Simulation summary

- tetragonal Mg<sub>2</sub>Ga<sub>9</sub>Al (P4/mmm), neutral gallium vacancy (V<sub>Ga</sub>) (site 1 of 4), 24-atom cell: SCAN+rVV10 DOS near E<sub>F</sub> (about ±0.4 eV) 0.361 states/eV per atom
- monoclinic Mg<sub>6</sub>Ag<sub>5</sub>Sn (C2/m), neutral magnesium vacancy (V<sub>Mg</sub>) (14-fold site), 24-atom cell: DFT-r2SCAN DOS near E<sub>F</sub> (about ±0.4 eV) 0.291 states/eV per atom
- cubic Sr<sub>2</sub>FeTaO<sub>6</sub> (Fm-3m), oxygen-site nitrogen (N<sub>O</sub>), 1 in 24: DFT-PBEsol (remark: not the ground state; doubtful: the cell isn't fully relaxed) DOS near E<sub>F</sub> (about ±0.4 eV) 0.249 states/eV per atom, spin polarization around the Fermi energy -21.14 %, net magnetic moment of the simulation cell (spin only) 15.35 μ_B, maximum local spin moment 3.651 μ_B
- white tin (Sn): DFT-PBEsol DOS near E<sub>F</sub> (about ±0.4 eV) 0.497 states/eV per atom
- A15 Ta3Au (Pm-3n): TPSS DOS near E<sub>F</sub> (about ±0.4 eV) 1.121 states/eV per atom
- orthorhombic Ti<sub>2</sub>NbB<sub>4</sub> (Immm), niobium-site tin (Sn<sub>Nb</sub>), 1 in 5: SCAN DOS near E<sub>F</sub> (about ±0.4 eV) 0.275 states/eV per atom
- triclinic BaAg<sub>10</sub>Zn<sub>2</sub> (P-1), neutral silver vacancy (V<sub>Ag</sub>) (site 6 of 6), 26-atom cell: DFT (LDA) DOS near E<sub>F</sub> (about ±0.4 eV) 0.328 states/eV per atom
- La6In2CO (Fm-3m), B substituting for C, 1 in 4: HSEsol DOS near E<sub>F</sub> (about ±0.4 eV) 0.413 states/eV per atom
- tetragonal HfTaSe (P4/nmm), neutral hafnium vacancy (V<sub>Hf</sub>), 24-atom cell: r²SCAN+D3(BJ) DOS near E<sub>F</sub> (about ±0.4 eV) 0.539 states/eV per atom
- tetragonal HfRh<sub>2</sub>Cu (P4/mmm): DFT-r2SCAN DOS near E<sub>F</sub> (about ±0.4 eV) 0.808 states/eV per atom
- LaNi2Al5 (Immm), Cu substituting for Ni, 1 in 8: DFT (LDA) DOS near E<sub>F</sub> (about ±0.4 eV) 0.346 states/eV per atom
- tetragonal ScPt<sub>6</sub>Zn (P4/mmm), zinc-site cadmium (Cd<sub>Zn</sub>), 1 in 4: v2-sregTM DOS near E<sub>F</sub> (about ±0.4 eV) 0.704 states/eV per atom
- cubic BaFeO<sub>3</sub>, barium-site cesium (Cs<sub>Ba</sub>), 1 in 8: BEEF-vdW (remark: doubtful) DOS near E<sub>F</sub> (about ±0.4 eV) 0.301 states/eV per atom, spin polarization around the Fermi energy -22.57 %
- rhombohedral Au<sub>7</sub>Ag<sub>6</sub> (R-3m): MVS DOS near E<sub>F</sub> (about ±0.4 eV) 0.267 states/eV per atom
- monoclinic CoPdNi<sub>3</sub> (Cm): DFT-r2SCAN DOS near E<sub>F</sub> (about ±0.4 eV) 1.091 states/eV per atom, spin polarization around the Fermi energy -71.01 %, maximum local spin moment 1.950 μ_B
- tetragonal IrAgCu<sub>6</sub> (P4/mmm), neutral copper vacancy (V<sub>Cu</sub>) (next to 4 Ag and 8 Cu), 32-atom cell: DFT-r2SCAN DOS near E<sub>F</sub> (about ±0.4 eV) 0.579 states/eV per atom
- trigonal ZrNb<sub>3</sub>Al<sub>2</sub>C<sub>2</sub> (P3m1), carbon-site boron (B<sub>C</sub>) (next to 3 Nb and 3 Zr), 1 in 8: DFT-HSE06 DOS near E<sub>F</sub> (about ±0.4 eV) 0.284 states/eV per atom
- tetragonal Pt<sub>3</sub>Al (P4/mbm), aluminum-site lead (Pb<sub>Al</sub>), 1 in 8: MS1 (remark: doubtful) DOS near E<sub>F</sub> (about ±0.4 eV) 0.491 states/eV per atom
- LaCu3Ga4 (P4/mmm): r²SCAN-L DOS near E<sub>F</sub> (about ±0.4 eV) 0.451 states/eV per atom
- rhombohedral Sn<sub>4</sub>SbP<sub>2</sub> (R-3m): r²SCAN+rVV10 DOS near E<sub>F</sub> (about ±0.4 eV) 0.335 states/eV per atom
- monoclinic Nb<sub>9</sub>Pd<sub>25</sub>Ge<sub>2</sub> (C2), far pair: HISS DOS near E<sub>F</sub> (about ±0.4 eV) 0.434 states/eV per atom
- monoclinic Ti<sub>2</sub>SiGe<sub>3</sub> (C2): DFT-PBEsol DOS near E<sub>F</sub> (about ±0.4 eV) 0.363 states/eV per atom, TiSi<sub>2</sub>–TiGe<sub>2</sub> mixing energy (Fddd endmembers as reference) 15.95 meV/atom
- trigonal HfTi<sub>4</sub>Se<sub>8</sub>Te<sub>2</sub> (P-3m1), titanium-site aluminum (Al<sub>Ti</sub>) (site 1 of 2), 1 in 12: DFT (LDA) DOS near E<sub>F</sub> (about ±0.4 eV) 0.401 states/eV per atom
- La4Pt3Au (Pmm2), neutral La vacancy (next to 7 Pt), 32-atom cell: DFT-PBEsol DOS near E<sub>F</sub> (about ±0.4 eV) 0.728 states/eV per atom
- trigonal Cr<sub>2</sub>Se<sub>3</sub> (P-31c): DFT-r2SCAN DOS near E<sub>F</sub> (about ±0.4 eV) 0.153 states/eV per atom, spin polarization around the Fermi energy 86.44 %, maximum local spin moment 3.153 μ_B; vs lab value: Cr2Se3 (R-3): ordered moment = 2.6 μB (for Cr, 6.5 K, quoted from the magnetic structure study of Adachi et al.)
- monoclinic Sr<sub>2</sub>AgGa (P2<sub>1</sub>/m): DFT-r2SCAN DOS near E<sub>F</sub> (about ±0.4 eV) 0.658 states/eV per atom
- rhombohedral Mn<sub>5</sub>Al<sub>8</sub> (R3m), aluminum-site germanium (Ge<sub>Al</sub>) (next to 9 Al and 3 Mn), 1 in 16: SCAN+rVV10 (remark: doubtful) DOS near E<sub>F</sub> (about ±0.4 eV) 0.543 states/eV per atom, spin polarization around the Fermi energy -22.97 %, net magnetic moment of the simulation cell (spin only) 15.78 μ_B, maximum local spin moment 2.682 μ_B
- tetragonal W<sub>2</sub>Mo<sub>2</sub>GeSi<sub>7</sub> (P4mm), neutral germanium vacancy (V<sub>Ge</sub>), 48-atom cell: DFT-PBEsol DOS near E<sub>F</sub> (about ±0.4 eV) 0.254 states/eV per atom
- Cu<sub>2</sub>Sb<sub>2</sub>Se<sub>5</sub>, neutral selenium vacancy (V<sub>Se</sub>) (next to 2 Cu) in a sheet, 36-atom cell: DFT-PBEsol DOS near E<sub>F</sub> (about ±0.4 eV) 0.445 states/eV per atom
- WMoCu2Al8 (P312): TM DOS near E<sub>F</sub> (about ±0.4 eV) 0.577 states/eV per atom
- hexagonal NbSe<sub>2</sub> (P6<sub>3</sub>/mmc): rev-vdW-DF2 DOS near E<sub>F</sub> (about ±0.4 eV) 0.649 states/eV per atom
- rhombohedral Ag<sub>2</sub>CoSn<sub>3</sub>Se<sub>8</sub> (R-3m), neutral antisite selenium on the silver sublattice (Se<sub>Ag</sub>), 28-atom cell: DFT-r2SCAN DOS near E<sub>F</sub> (about ±0.4 eV) 0.212 states/eV per atom, spin polarization around the Fermi energy 1.19 %, net magnetic moment of the simulation cell (spin only) 0.828 μ_B, maximum local spin moment 0.749 μ_B